crystal  space group  functional  result  experimental value
Ca2Mn3O8  C2/m  r2SCAN  largest atomic moment 2.51 μB; magnetisation 0.00 T; lead of parallel spins over the best other order -11 meV per magnetic atom  ordered moment 2.5 μB (for Mn, 4 K, neutron powder diffraction)
RuPt<sub>2</sub>  Immm  r2SCAN  largest atomic moment 1.07 μB; magnetisation 0.38 T; size of the spin polarisation at Fermi level 44 %; lead of parallel spins over the best other order 24 meV per magnetic atom  -